* ordered Hf$_{0.5}$Ti$_{0.5}$Ir (Imma, orthorhombic): HSE06 hybrid DFT DOS near E$_{F}$ (about ±0.4 eV) 0.330 states/eV per atom, shear modulus (VRH average) 80.77 GPa, E$_{VRH}$ 216.6 GPa, highest phonon frequency at q = 0 for the cell used in the calculation 276.7 cm-1, enthalpy of mixing ΔH$_{mix}$ from the Cmmm end members TiIr and HfIr 21.77 meV atom⁻¹, Hill-averaged Poisson ratio 0.341
* HfSiP$_{2}$ (Pm, monoclinic): PET-OMAD-S (machine-learned potential) volume per atom 16.1 Å³ per atom
* Sc$_{4}$NS$_{3}$ (Cmmm, orthorhombic): DFT (PBEsol) DOS near E$_{F}$ (about ±0.2 eV) 0.359 states/eV per atom, shear modulus (VRH average) 82.31 GPa, E$_{VRH}$ 201.8 GPa, Hill-averaged Poisson ratio 0.226, polycrystalline longitudinal elastic wave velocity v$_{l}$ 7.762 km/s, transverse wave speed c$_{T}$ in a polycrystalline solid 4.618 km/s
* Ga$_{3}$RuCaLi (R3m, rhombohedral): OFR2 DOS near E$_{F}$ (about ±0.2 eV) 0.612 states/eV per atom
* Cu$_{2}$Ti$_{3}$ (I4/mmm, tetragonal): HSE06 hybrid DFT elastic stiffness constant C$_{33}$ 147.7 GPa, elastic stiffness constant C$_{44}$ 83.35 GPa, Hill-averaged Poisson ratio 0.330, polycrystalline longitudinal elastic wave velocity v$_{l}$ 5.756 km/s, transverse wave speed c$_{T}$ in a polycrystalline solid 2.902 km/s, Debye temperature from elastic wave velocities 393.8 K [lab value: Cu0.4Ti0.6 (alloy, amorphous): Debye temperature 306 K (calorimetric, melt-spun ribbon, from low-temperature T^3 term, pulse calorimetry)]
* InNaRb$_{2}$ICl$_{3}$ (Pm, monoclinic): HSE06 hybrid DFT ρ 3.065 g/cm³, average nearest-neighbor distance 3.046 Å, unit-cell parameter a 8.354 Å, cell length b 4.481 Å, unit-cell edge length c 8.497 Å, interaxial angle β in the conventional cell 112.6 degrees
* β-cristobalite SiO$_{2}$ (I$\bar{4}$2d, tetragonal), +3% biaxial strain in the (100) plane: DFT (PBEsol) elastic strain energy 7.696 meV atom⁻¹, mean in-plane stress σ$_{∥}$ (positive = tensile) 2.760 GPa
* Rh$_{3}$Au (P$\bar{6}$m2, hexagonal): DFT-LDA DOS near E$_{F}$ (about ±0.2 eV) 1.658 states/eV per atom, average Fermi velocity 2.884 10⁵ m/s
* Sn$_{2}$TiO$_{6}$ (P$\bar{3}$1m, trigonal): HSE06 hybrid DFT calculated band gap 3.92 eV
* NiNbSi (P$\bar{6}$2m, hexagonal): r2SCAN meta-GGA E$_{form}$ -0.67 eV/atom
* Al2Ga2AsSb3 (Pmm2): r2SCAN meta-GGA E$_{form}$ -0.30 eV/atom
* Sn$_{2}$PbZnP$_{3}$Sb (P1, triclinic): HSE06 hybrid DFT calculated band gap 0.46 eV
* PdZrTiHf (P4mm, tetragonal): PBEsol+DMFT largest local d moment surviving at long times in the paramagnet 0.196 μB, largest instantaneous d-shell moment m$_{inst}$ 1.668 μB, quasiparticle mass enhancement 1/Z 1.100
* pyrite-type PtP$_{2}$ (Pa$\bar{3}$, cubic): PET-MAD-S 1.6 (machine-learned potential) volume per atom 15.7 Å³ per atom [lab value: volume 15.40 Å³/atom (diffraction)]
* Zr$_{2}$WHfC$_{4}$ (Pmmm, orthorhombic): HSE06 hybrid DFT calculated band gap 0.00 eV
* TeSe2 (C2/m), -4.5% biaxial strain in the (100) plane: rev-vdW-DF2 maximum first-shell bond length around selenium 2.414 Å
* MgO (P4$_{2}$/mnm, tetragonal): DSH calculated E$_{g}$ (direct) 7.246 eV [lab value: MgO (Fm-3m): band gap 7.77 eV (reflectance)]
* HgCaO$_{2}$ (P6$_{3}$/mmc, hexagonal): DD-RSH-CAM+SOC calculated E$_{g}$ (direct) 5.451 eV
* Mo$_{2}$WTaN$_{4}$ (P$\bar{3}$m1, trigonal): DFT-LDA E$_{form}$ -0.90 eV/atom
* Ta3MoSi2C2 (P3m1): r²SCAN+SOC E$_{form}$ -0.48 eV/atom
* In$_{4}$BNP$_{4}$ (R3m, rhombohedral): PET-OMAD-S (machine-learned potential) E$_{form}$ 0.09 eV/atom
* SnNiLuLi (F$\bar{4}$3m, cubic), -1% biaxial strain in the (001) plane: DFT (PBEsol) volume per atom 16.0 Å³ per atom
* CaMg3H4N4 (P2): SOGGA ε(0) 9.0
* cubic Ti$_{3}$Sb: r2SCAN meta-GGA DOS near E$_{F}$ (about ±0.4 eV) 1.402 states/eV per atom, highest phonon frequency at q = 0 for the cell used in the calculation 316.0 cm-1
* AlCoRhZr (F$\bar{4}$3m, cubic): PET-OMat-S (machine-learned potential) (remark: not the ground state) B$_{0}$ 164 GPa
* hexagonal ZnSe, at 1 GPa: DFT (PBEsol) relative change in volume ΔV/V$_{0}$ -1.449 %
* Al4As3Sb (Amm2): PET-MAD-S 1.6 (machine-learned potential) Debye temperature from elastic wave velocities 347.2 K
* wurtzite BeO (P6$_{3}$mc, hexagonal), +1.8% shear strain between [0001] and [1-100]: HSE06 hybrid DFT calculated E$_{g}$ (direct) 9.486 eV [lab value: unstrained BeO (P63mc): band gap 10.6 eV]
* TlRbCs$_{2}$Cl$_{4}$ (I4/mmm, tetragonal), +2% uniaxial strain along [001]: PBEsol+D3(BJ) volume per atom 36.3 Å³ per atom
* SnIn$_{2}$MgAs$_{4}$ (I$\bar{4}$2m, tetragonal): DFT (PBEsol) elastic stiffness constant C$_{44}$ 32.32 GPa, Hill-averaged Poisson ratio 0.306, polycrystalline longitudinal elastic wave velocity v$_{l}$ 4.119 km/s, transverse wave speed c$_{T}$ in a polycrystalline solid 2.179 km/s, Debye temperature from elastic wave velocities 239.3 K
* Al$_{2}$ZnNiEu (I4mm, tetragonal): HISS frequency of the lowest Γ-point optical mode (negative values denote imaginary frequencies) 105.1 cm-1
* AgLaAs (P$\bar{6}$m2, hexagonal): DFT (PBEsol) E$_{form}$ -0.83 eV/atom